Li5Si (P6/mmm)
functional: DFT-PBEsol
resistivity ρ at 300 K: 31.1 μΩ-cm

B4BeSc (Cmmm, #65)
functional: DFT-r2SCAN
heat of formation: -0.53 eV/atom

LiAlSe2 (lithium aluminum selenide) (Pna21, #33)
functional: DFT-HSE06
theoretical energy gap: 4.17 eV
experiment: band gap 3.6 eV (powder, optical band gap)

Cl3NO3Zn2 (C2, #5)
functional: r2SCAN+rVV10
theoretical direct band gap: 4.33 eV

N4NaTiZr2 (Cmmm, #65)
functional: DFT-r2SCAN
crystallographic density Dx: 5.64 g/cc
energy relative to the most stable decomposition products: 37 meV atom⁻¹
cohesive energy (E_coh): 6.18 eV/atom
N(EF): 0.17 per eV per atom

TcPt2 (I4/mmm)
functional: DFT-r2SCAN
V/N: 14.8 Å^3/atom

AsClSr2 (R-3m, #166)
functional: the Wannier-Mott model (on r2SCAN's masses and permittivity)
exciton binding energy in the hydrogenic Wannier model: 0.124 eV
Wannier-Mott exciton radius: 11.6 Å

matlockite (lead chlorofluoride) (P4/nmm, #129)
functional: DFT-r2SCAN
dn_avg/dP: 11.04 10⁻³ per GPa
maximum stress-optic constant C: 29.29 per TPa
maximum acousto-optic figure of merit M2 for longitudinal waves: 31.3 10⁻¹⁵ s³/kg

HfLi2N2 (P-3m1, #164)
functional: optB86b-vdW
heat of formation: -1.33 eV/atom

Sr3PbS4 (Pm-3m)
functional: DFT-HSE06
theoretical direct band gap: 1.95 eV

INbO2 (P21/m, #11)
functional: HSE06+D3
theoretical energy gap: 1.72 eV

B6CLi (Amm2, #38), gap: G0W0, wavelength: 1550, thickness: 500
functional: DFT-r2SCAN
theoretical Kane energy at the minimum direct band gap: 0.00 eV

H3RhSc (Imma, #74)
functional: DFT-r2SCAN
V/N: 8.7 Å^3/atom

HgNa2S4Si (I-4, #82)
functional: r2SCAN+rVV10
modulus of rigidity (G): 7.6 GPa
E-modulus: 21.3 GPa

Be3CuMo2 (R-3m, #166)
functional: DFT-r2SCAN
heat of formation: -0.22 eV/atom

ordered ZrI1.5Cl0.5 (Pmn21, #31)
functional: r2SCAN+rVV10
heat of formation: -1.25 eV/atom